When HfSi₃O₈ in C2/m is calculated with TPSS, the theoretical bandgap is 3.63 eV.

We ran HSEsol on the silver cadmium aluminum selenide AgCd₂AlSe₄ in P1 (P1-type order, 58% pairs of dissimilar atoms) and found that its theoretical bandgap is 0.93 eV.

We ran HSE06+D3(BJ) on TiP2O6F2 in P-3 and found that its theoretical bandgap is 4.89 eV.

As measured, Sr2MnGe2OS6 (P-421m) has a band gap of 3.2 eV (powder, diffuse reflectance). We ran r2SCAN on Sr2MnGe2OS6 in P-421m (spins ferromagnetic) and found that its theoretical bandgap is 1.99 eV.

We ran mBEEF on the strontium iron nitride SrFeN₂ in Cmce (ε_biax = +2.25% in the (100) plane) and found that its theoretical bandgap is 0.00 eV.

When ordered AlP₀.₅As₀.₅ in R3m is calculated with evGW0@r2SCAN, the theoretical bandgap is 2.21 eV.

We ran r2SCAN on the Cu-Ru-Ni-Al compound Cu₄Ru₂NiAl₉ in P4mm and found that its theoretical bandgap is 0.00 eV.

We ran HSEsol on K3AlF6 in Fm-3m (-1% biaxial strain in the (001) plane) and found that its theoretical bandgap is 8.53 eV.

We ran revTPSS on Cs₂PtTeO₆ in P-3m1 and found that its theoretical bandgap is 2.92 eV.

We ran LDA on the barium lead tungsten oxide Ba₂PbWO₆ in C2/m and found that its theoretical bandgap is 1.90 eV.

We ran HSE06+D3 on Bi₄P₂Se₃ in P-3m1 (lattice parameters set to Bi₄As₂Se₃ values) and found that its theoretical bandgap is 0.83 eV.

When C₉H₁₀N₂ in P2₁ is calculated with HSE06+D3, the theoretical bandgap is 5.05 eV.

When the Ag-Cu compound AgCu₈ in P-31m (under uniaxial strain of +0.5% in the [1-100] direction) is calculated with WC, the theoretical bandgap is 0.00 eV.

We ran HSE06 on the cobalt platinum palladium silicide CoPtPd₂Si₅ in P3m1 (+3% uniaxial deformation along [0001], cell otherwise fixed) and found that its theoretical bandgap is 0.00 eV.

We ran HSE06 on Cd3CaO4 in Cmmm and found that its theoretical bandgap is 1.55 eV.

We ran HSE06+D3(BJ) on C₈H₁₂P₄ in P-1 and found that its theoretical bandgap is 2.98 eV.